{"compound": "hcp Ir", "space_group": "P63/mmc", "method": "DFT-PBE", "mean atomic volume [Å³ per atom]": 14.5, "observed": "Ir (Fm-3m): volume = 14.15 Å³/atom (diffraction)"}
{"compound": "ZrGeO₄", "space_group": "#65", "method": "rigid-ion Morse (force field)", "mean atomic volume [Å³ per atom]": 11.1, "observed": "ZrGeO4 (I41/a): volume = 10.41 Å³/atom (diffraction)"}
{"compound": "PbGeSSe", "space_group": "#6", "system": "(001) plane strained biaxially by +2.4%", "method": "rev-vdW-DF2", "mean atomic volume [Å³ per atom]": 26.1}
{"compound": "BaSrAsCl", "space_group": "P4/mmm", "method": "BLYP", "mean atomic volume [Å³ per atom]": 35.3}
{"compound": "KFe₂As₂", "space_group": "#139", "system": "under uniaxial strain of -1% in the [100] direction", "method": "SevenNet-0 (machine-learned potential)", "mean atomic volume [Å³ per atom]": 19.9}
{"compound": "Ba₂RuSnO₆", "space_group": "#225", "system": "at 6 GPa", "method": "MACE-MPA-0 (machine-learned potential)", "mean atomic volume [Å³ per atom]": 13.6}
{"compound": "ZnCo₂S₄", "space_group": "#227", "method": "MACE-MPA-0 (machine-learned potential)", "mean atomic volume [Å³ per atom]": 16.0}
{"compound": "ZrTaCSi", "space_group": "#160", "system": "at 6 GPa", "method": "PET-MAD-S 1.6 (machine-learned potential)", "mean atomic volume [Å³ per atom]": 14.5}
{"compound": "anatase (TiO₂)", "system": "(110) plane strained biaxially by +1%", "method": "DFT-PBEsol", "mean atomic volume [Å³ per atom]": 11.4, "observed": "unstrained TiO2 (I41/amd): volume = 11.36 Å³/atom (diffraction)"}
{"compound": "Ti₃W₄", "space_group": "#69", "system": "under uniaxial strain of -1.6% in the [001] direction", "method": "DFT-PBE", "mean atomic volume [Å³ per atom]": 16.3}
{"compound": "Cs₂Pt", "space_group": "#194", "method": "PET-OMat-S (machine-learned potential)", "mean atomic volume [Å³ per atom]": 40.7}
{"compound": "FeCoPtNi₅", "space_group": "#123", "system": "under uniaxial strain of -1.2% in the [110] direction", "method": "PET-OMat-S (machine-learned potential)", "mean atomic volume [Å³ per atom]": 11.5}
{"compound": "PtNi", "space_group": "R-3m", "method": "CHGNet 0.3.0 (machine-learned potential)", "mean atomic volume [Å³ per atom]": 13.5}
{"compound": "CdO", "space_group": "Fm-3m", "method": "DFT-PBEsol", "mean atomic volume [Å³ per atom]": 13.0, "observed": "volume = 12.94 Å³/atom (diffraction)"}
{"compound": "GaB5N4P2", "space_group": "Cm", "system": "at 1 GPa", "method": "PBE+D3(BJ)", "mean atomic volume [Å³ per atom]": 11.8}
{"compound": "ReTe₂", "space_group": "#194", "method": "rev-vdW-DF2", "mean atomic volume [Å³ per atom]": 26.1}